Calculated properties

EuGe2-type CaSi₂ was studied in r2SCAN, where its formation enthalpy equals -0.41 eV per atom. In experiments on CaSi2 (R-3m), the formation enthalpy is -113 kJ/mol (give or take 0.017, at 298 K, from vapour pressures by Knudsen effusion).

SrZn₅ intermetallic (P6/mmm, no. 191) was studied in LAK (remark: doubtful: it includes the strain energy of another functional's geometry), where its formation enthalpy equals -0.20 eV per atom.

Ta₂WCN₂ (P6̄m2, no. 187) was studied in PET-MAD-S 1.6 (machine-learned potential), where its formation enthalpy equals -0.73 eV per atom.

Within r2SCAN+SOC, Ti2RuAl (P3m1) is found to have a formation enthalpy of -0.27 eV per atom.

Within r2SCAN, Ta₂NbCN₂ (P6̄m2, no. 187) is found to have a formation enthalpy of -1.02 eV per atom.

Na₄HI₃ (Pm3̄m, no. 221) was studied in PET-OMAD-S (machine-learned potential), where its formation enthalpy equals -0.98 eV per atom.

K₃LiI₄ (potassium lithium iodide) (Pm3̄m, no. 221) was studied in PET-OMAD-S (machine-learned potential), where its formation enthalpy equals -1.46 eV per atom.

FeB-type TiSi (Pnma) was studied in r2SCAN, where its formation enthalpy equals -0.80 eV per atom. When TiSi (Pnma) is measured, the formation enthalpy is -39.2 kcal/mol (orthorhombic).

B1 NbC was studied in r2SCAN, where its formation enthalpy equals -0.69 eV per atom. Measurements on it find a formation enthalpy of -33 kcal/mol (NaCl type, 298 K).

ZnSiN₂ (P3m1, no. 156) was studied in PBE+D3(BJ), where its formation enthalpy equals -0.58 eV per atom.

Within r2SCAN, KSnP (potassium tin phosphide) (P6₃/mmc, no. 194) is found to have a formation enthalpy of -0.12 eV per atom.

Within PBEsol, NiAs-type SnCu (P6₃/mmc, no. 194) is found to have a formation enthalpy of -0.07 eV per atom.

Within PBE, Nb2CAs MAX phase (P63/mmc) is found to have a formation enthalpy of -0.70 eV per atom.

Within PBEsol, TiMoVC₂ (titanium molybdenum vanadium carbide) (R3m, no. 160) is found to have a formation enthalpy of -0.55 eV per atom.

xenotime YPO₄ (I4₁/amd, no. 141) was studied in rSCAN, where its formation enthalpy equals -3.37 eV per atom.

Within PBEsol, AlB2-type LuB₂ is found to have a formation enthalpy of -0.75 eV per atom.

CsCl-type TaMo was studied in PBE, where its formation enthalpy equals -0.18 eV per atom.

AlB₃N₄ (P4̄3m, no. 215) was studied in TPSS, where its formation enthalpy equals -0.98 eV per atom.

Within TPSS, K2PdBr4 (P4/mmm) (remark: doubtful: it includes the strain energy of another functional's geometry) is found to have a formation enthalpy of -1.24 eV per atom. Measurements on it find a formation enthalpy of -908.8 kJ/mol.

Within LAK, AgBiTe₂ (silver bismuth telluride) (R3̄m, no. 166) (remark: doubtful: it includes the strain energy of another functional's geometry) is found to have a formation enthalpy of -0.04 eV per atom.

Within AM05, FeAg₃ intermetallic (Pm3̄m, no. 221) (remark: not the ground state; doubtful: it includes the strain energy of another functional's geometry) is found to have a formation enthalpy of 0.41 eV per atom.

Within PBEsol, ZrWC (zirconium tungsten carbide) (P3m1, no. 156) is found to have a formation enthalpy of -0.39 eV per atom.

antiperovskite Ti₃InN was studied in PBEsol, where its formation enthalpy equals -1.00 eV per atom.

TaPt₂Al intermetallic (P4/mmm, no. 123) was studied in PBEsol, where its formation enthalpy equals -0.81 eV per atom.